Ga2 O1 Sc6 [Fm3̄m]; r²SCAN; atomic volume: 18.6 Å^3/atom
Ag1 F6 Pb1 Sc1 [P3̄1c]; r²SCAN; atomic volume: 16.6 Å^3/atom
V8Al [I4/mmm]; r²SCAN; atomic volume: 13.7 Å^3/atom
Ca2 F8 Na1 V1 [Cmmm]; r2SCAN+U; atomic volume: 14.4 Å^3/atom
C2 Sc1 Se2 Y3 [P3m1]; r²SCAN; atomic volume: 19.3 Å^3/atom
VZn [Cmme]; r²SCAN; atomic volume: 13.5 Å^3/atom
Mn1 O11 P4 [P2₁/c]; r2SCAN+U; atomic volume: 14.0 Å^3/atom [lab value: volume 13.73 Å³/atom (diffraction)]
C₆H₆NO₆PZn [P2₁/m]; r2SCAN+rVV10; atomic volume: 10.1 Å^3/atom [lab value: volume 10.35 Å³/atom (293 K, diffraction)]
C1 Sb1 Ti3 [Cmcm]; r²SCAN; atomic volume: 15.3 Å^3/atom
Fr2 Pb2 S3 [I2₁3]; r2SCAN+rVV10; atomic volume: 42.8 Å^3/atom
Cu5 Ga7 Sr1 [Imm2]; r²SCAN; atomic volume: 15.3 Å^3/atom
CdH2P2O7 [C2/c]; r²SCAN; atomic volume: 11.4 Å^3/atom
C₉H₁₆O₅ [P2₁]; r2SCAN+rVV10; atomic volume: 7.6 Å^3/atom
Ba4 S1 Te3 [P2/c]; r2SCAN+rVV10; atomic volume: 40.5 Å^3/atom
bismuth(V) fluoride (BiF₅) [C2/c]; r2SCAN+rVV10; atomic volume: 14.9 Å^3/atom [lab value: BiF5 (I4/m): volume 15.26 Å³/atom (diffraction)]
Cr1 Mn4 Se8 [R3̄m]; r²SCAN; atomic volume: 21.4 Å^3/atom